First-principles data

Experimentally, GaSb (F-43m) has a highest zone-centre phonon of 226 cm⁻¹ (by Raman scattering, on a bulk sample). Calculations on zinc-blende GaSb (F-43m) (-2.4% uniaxial strain along [001], other dimensions held) with LDA (remark: without LO-TO splitting) yield an ω_max(Γ) of 235 cm-1.
Calculations on Cu₃Co₃V₂ (C2/m) (-4.5% uniaxial deformation along [001]) with GGA-PBEsol yield a unit-cell edge length a of 8.041 Å, a cell length b of 3.533 Å, a lattice parameter c of 6.814 Å, a density ρ of 8.925 g cm⁻³, a mean distance to the closest neighbouring atom of 2.425 Å and a shortest bond length from Co to its first coordination sphere of 2.416 Å.
With r²SCAN, we obtain for ordered Sn₀.₅GeSi₁.₅N₄ (Pm) a harmonic mean of the directional hole effective masses of 1.392 m_0.
Calculations on Nb₂CN (P4/nmm) (-2.4% uniaxial deformation along [001]) with r²SCAN yield an average DOS within approximately ±0.2 eV of the Fermi level of 0.406 states/eV per atom and a longitudinal stress in uniaxial tension (+) or compression (−) of -16.48 GPa.
Calculations on InCdHg₄Sr₂ (R3̄m) with GGA-PBEsol yield a mean atomic volume of 25.3 A^3/atom.
Calculations on CsRbI2 (P-3m1) with GGA-PBEsol yield a softest optical mode frequency at q = 0 (negative if unstable) of 44.22 cm-1 and a mean electronic dielectric constant ε_∞ of 2.883.
Calculations on Co₇Mo₃Ta₃ (R3m) with MACE-MPA-0 (machine-learned potential) yield a mean atomic volume of 13.1 A^3/atom.
With GGA-PBEsol, we obtain for FeLaSi (P4/nmm) (+1% uniaxial deformation along [110]) an average Poisson strain of -0.273 %.
Calculations on Cd2HgF6 (C2/c) with GGA-PBEsol yield an electron effective mass of 0.35 m_0.
Calculations on perovskite-type rubidium niobate (Amm2) with GW (G0W0 from LDA) yield a calculated minimum direct band gap of 4.530 eV.
Calculations on WSnTe₈ (P422) with PET-OMat-S (machine-learned potential) yield a G_VRH of 7.87 GPa, a Hill-averaged Young's modulus of 20.36 GPa, an elastic stiffness constant C11 of 46.50 GPa, an elastic stiffness constant C12 of 11.92 GPa, an elastic stiffness constant C13 of 1.33 GPa and an elastic stiffness constant C33 of 31.36 GPa.
With GGA-PBE, we obtain for a sheet of VS2 an electron affinity (EA) of 5.86 eV.
Calculations on NbLiS₃ (R3c) with mBJ (remark: doubtful: the result may have an error that comes from the set-up or the analysis) yield an electron effective mass of 0.67 m_0.
With GGA-PBE, we obtain for AlAg₂Mg (Fm3̄m) a density ρ of 6.401 g cm⁻³, a mean distance to the closest neighbouring atom of 2.823 Å, a unit-cell edge length a of 6.519 Å and an average distance from the Al site to its 8 nearest neighbors of 2.823 Å.
Calculations on Mo₂WNbS₈ (Pmm2) ((010) biaxial strain, ε = -1%) with PBE+D3(BJ) yield an average DOS within approximately ±0.4 eV of the Fermi level of 0.232 states/eV per atom, a ΔE vs. the undeformed cell of 3.004 meV/atom and a direction-averaged in-plane stress σ_ip (positive for tension) of -2.764 GPa.
Calculations on Tl3AsSe3 (R3m) (+0.75% shear strain between [1-100] and [11-20]) with PET-OMat-S (machine-learned potential) yield a ΔE vs. the undeformed cell of 0.020 meV/atom and a tangential stress of 0.032 GPa.
Calculations on Pb₂Ni (Pnnm) with PET-OMat-S (machine-learned potential) yield a formation enthalpy of 0.08 eV per atom.
With PBE+D3, we obtain for CuAgLa₂Si₂ (P6̄m2) (+0.8% uniaxial deformation along [0001]) an average DOS within approximately ±0.2 eV of the Fermi level of 0.647 states/eV per atom, a ΔE vs. the undeformed cell of 0.446 meV/atom and a longitudinal stress in uniaxial tension (+) or compression (−) of 0.579 GPa.
With rigid-ion Morse (force field), we obtain for ordered Ni₂Si₀.₅Ge₀.₅O₄ (F4̄3m) ((001) biaxial strain, ε = -1.5%) a ΔE vs. the undeformed cell of 4.490 meV/atom and a direction-averaged in-plane stress σ_ip (positive for tension) of -5.035 GPa.
Calculations on Al₂In₄P₃Sb₃ (Cm) with PET-OMat-S (machine-learned potential) yield a bulk elastic modulus of 50 GPa.
Calculations on NiPtFeMn (Pmmm) (+2.25% shear deformation between [100] and [010]) with GGA-PBE yield a net spin moment of 0.00 μ_B/atom.
Calculations on Bi₂Ca₂Sr₂O (Imm2) with r²SCAN yield a mean atomic volume of 29.4 A^3/atom.
Measurements on GaAs (zincblende, F-43m) find a band gap of 1.43 eV. With B3LYP, we obtain for wurtzite gallium arsenide a calculated minimum direct band gap of 1.691 eV.
With GGA-PBE, we obtain for cubic perovskite potassium magnesium hydride (+1.5% (001) biaxial strain, out-of-plane dimension fixed) a softest optical mode frequency at q = 0 (negative if unstable) of 173.6 cm-1.
Calculations on ordered ZnS₀.₇₅Se₀.₂₅ (Pm) (+1.5% uniaxial deformation along [001]) with HSE06@PBE yield a calculated energy band gap of 2.84 eV.
With GGA-PBEsol, we obtain for VLaLiAs₂ (Pmmm) an average DOS within approximately ±0.2 eV of the Fermi level of 0.622 states/eV per atom, a DOS spin polarization near E_F of 23.00 % and a max. atomic spin moment m_s of 1.778 μ_B.
Calculations on half-Heusler CoNbSb with LDA yield an average DOS within approximately ±0.2 eV of the Fermi level of 1.350 states/eV per atom and a ⟨v_F⟩ of 2.226 10⁵ m/s.
Calculations on La2CrAlO6 (R-3) with GGA-PBE yield a formation enthalpy of -3.05 eV per atom.
Calculations on AgCuCl₂ (P4/mmm) with mBJ (remark: doubtful) yield a harmonic mean of the directional hole effective masses of 1.820 m_0.
With GGA-PBEsol, we obtain for InBaAs (P3m1) (lattice parameters set to SrInAs values) a mean distance to the closest neighbouring atom of 2.876 Å and an average distance from the Ba site to its 6 nearest neighbors of 3.290 Å.
With PET-OMat-S (machine-learned potential), we obtain for WNbSi₄ (C2/m) ((100) biaxial strain, ε = +2.25%) a ΔE vs. the undeformed cell of 18.73 meV/atom and a direction-averaged in-plane stress σ_ip (positive for tension) of 8.604 GPa.
With LDA, we obtain for a sheet of GeBi2Se2Te2 (remark: doubtful) an ionization energy of 5.88 eV.